Compound & Symmetry & System & Functional & Remark & Result & experiment \\
\hline
Na$_3$Li$_3$Cl$_4$Br$_2$ & C2/m, monoclinic & - & DFT (LDA) & - & atomic volume 19.4 Å³ per atom & - \\
CoNi$_3$Si$_8$ & P4/mmm, tetragonal & Mn-on-Ni substitution (site 2 of 2), 1/12 substitution & SevenNet-l3i5 (machine-learned potential) & - & substitutional energy -0.68 eV & - \\
KFe$_2$As$_2$ & I4/mmm, tetragonal & neutral As on the Fe site, 25-site supercell & DFT (LDA) & - & mean outward relaxation of the nearest neighbours around the defect 0.324 Å; maximum change in position of a host atom 0.330 Å & - \\
filled skutterudite LaFe$_4$P$_{12}$ & - & Ni-on-Fe substitution, 12.5% Ni substitution & DFT (PBEsol) & - & electronic DOS in a window of about ±0.4 eV centered on the Fermi energy 0.053 states/eV per atom & - \\
Cd$_3$S$_2$Se & P3m1, trigonal & (11-20) surface, 8.5 Å thick film & PBE+D3(BJ) & - & calculated E$_g$^dir 1.530 eV & - \\
Ag$_2$Ni$_3$Sn$_2$ & Cm, monoclinic & - & DFT (r2SCAN) & - & atomic volume 16.6 Å³ per atom & - \\
YTlBr$_4$ & Cmmm, orthorhombic & (010) surface, 15.7 Å thick film & HSE06@PBE & - & ionisation energy 6.99 eV & - \\
OsO$_3$ & Pm-3m, cubic & - & DFT (PBE) & - & a 3.757 Å & - \\
WS$_2$ & - & 2D sheet & hybrid DFT (HSE06) & - & electron affinity (EA) 3.61 eV & - \\
Hf3Si3N8 & R3 & - & DFT (PBE) & - & calculated widest band gap in the vicinity of the Fermi level 2.822 eV; calculated HOMO-LUMO energy gap ΔE$_{HL}$ 2.822 eV & - \\
ordered PdGe$_{0.5}$Si$_{0.5}$ & P2$_1$, monoclinic & (100) surface, 4.9 Å thick film & PW91 & doubtful: it includes the strain energy of another functional's geometry & surface formation energy 0.60 J m⁻² & - \\
Hf4C3N & Pm-3m & neutral N vacancy, 32-atom cell & DFT (PBEsol) & - & electronic DOS in a window of about ±0.4 eV centered on the Fermi energy 0.213 states/eV per atom & - \\
cubic AlP & - & In-on-Al substitution, 1/16 substitution & DFT (PBEsol) & - & substitutional energy 0.81 eV & - \\
InTaS2Se2 & Pm & sheet, 1 layer & PBE+D3(BJ) & doubtful & electron affinity (EA) 5.30 eV & - \\
Hf2S2SeTe & Pm & sheet, 1 layer & r2SCAN+D3(BJ) & - & ⟨d$_{NN}$⟩ 2.612 Å; distance between the outermost atomic planes 3.235 Å; a 3.745 Å; cell length b 6.473 Å & - \\
alpha-quartz SiO2 & P3221 & neutral Cu interstitial, 27-atom cell, O-rich & RPBE & doubtful: it includes the strain energy of another functional's geometry & defect formation energy 4.78 eV & - \\
ordered GeS$_{0.5}$Se$_{0.5}$ & Pmc2$_1$, orthorhombic & - & rev-vdW-DF2 & - & a 3.791 Å; cell length b 8.637 Å; lattice parameter c 10.87 Å; volumetric mass density 4.782 g/cm^3; ⟨d$_{NN}$⟩ 2.504 Å; mean interlayer distance 5.436 Å & - \\
Bi3SbSe6 & - & sheet & SCAN & - & ionisation energy 5.92 eV & - \\
ordered Sn$_{0.25}$Ge$_{0.125}$Si$_{0.625}$ & Amm2, orthorhombic & - & PET-OMat-S (machine-learned potential) & - & E$_{form}$ 0.10 eV/atom & - \\
ordered Zr$_{0.5}$Ti$_{0.5}$O$_2$ & Pc, monoclinic & - & PBE0 & - & calculated widest band gap in the vicinity of the Fermi level 5.333 eV; calculated HOMO-LUMO energy gap ΔE$_{HL}$ 5.333 eV & Zr0.5Ti0.5O2 (alloy, Pbcn): band gap = 3.65 eV (diffuse reflectance at room temperature) \\
ordered Zr$_{0.5}$Ti$_{0.5}$Si & Pmc2$_1$, orthorhombic & (010) surface, 15.5 Å thick film & DFT (PBE) & - & ⟨d$_{NN}$⟩ 2.535 Å; film thickness t from the outermost nuclear positions 14.51 Å; shortest nearest-neighbor distance 2.391 Å & - \\
NbTi3O8 & Pmm2 & neutral O vacancy (site 2 of 6), 24-atom cell, from the pure elements & DFT (PBE) & - & defect formation energy 5.97 eV & - \\
PbGeO$_3$ & Cm, monoclinic & - & SevenNet-l3i5 (machine-learned potential) & - & E$_{form}$ -1.28 eV/atom & - \\
Co$_3$NiGeSi$_3$ & Pm, monoclinic & - & DFT (PBEsol) & - & average bond length from Ni to its 10 closest atoms 2.495 Å; average bond length from Co to its 10 closest atoms 2.484 Å & - \\
ZrTi3O8 & P2 & N substituting for O (site 3 of 4), 1 in 16 & DFT (r2SCAN) & - & calculated widest band gap in the vicinity of the Fermi level 1.411 eV; calculated HOMO-LUMO energy gap ΔE$_{HL}$ 1.298 eV & - \\
ZnCdRh4O8 & F-43m & neutral Rh vacancy, 28-atom cell, from the pure elements & SevenNet-0 (machine-learned potential) & - & defect formation energy 1.47 eV & - \\
B6As & R-3m & Si substituting for B (next to 6 B), 1 in 24 & DFT (PBEsol) & - & calculated widest band gap in the vicinity of the Fermi level 1.928 eV; calculated HOMO-LUMO energy gap ΔE$_{HL}$ 0.000 eV & undoped B6As (R-3m): band gap = 3.47 eV (0 K, photoluminescence at 8-294 K) \\
RuNiCu$_2$Al$_4$ & Cmmm, orthorhombic & Pd-on-Cu substitution, 12.5% Pd substitution & DFT (LDA) & - & electronic DOS in a window of about ±0.4 eV centered on the Fermi energy 0.378 states/eV per atom & - \\
RuCo & P2/m, monoclinic & - & PW91 & doubtful: it includes the strain energy of another functional's geometry & E$_{form}$ 0.18 eV/atom & - \\
CuAl$_3$ & C2/m, monoclinic & (010) surface, 8.4 Å thick film & PET-OMat-S (machine-learned potential) & - & surface formation energy 0.99 J m⁻² & - \\
BaYbPBr & R3m, rhombohedral & - & DFT (PBE) & 4f levels left out & calculated band gap E$_g$ 1.39 eV & - \\
MgO & - & (10-10)-oriented slab, thickness of about 14 Å, with substitution of the outermost Mg by Cd & DFT (LDA) & - & calculated E$_g$^dir 1.427 eV & - \\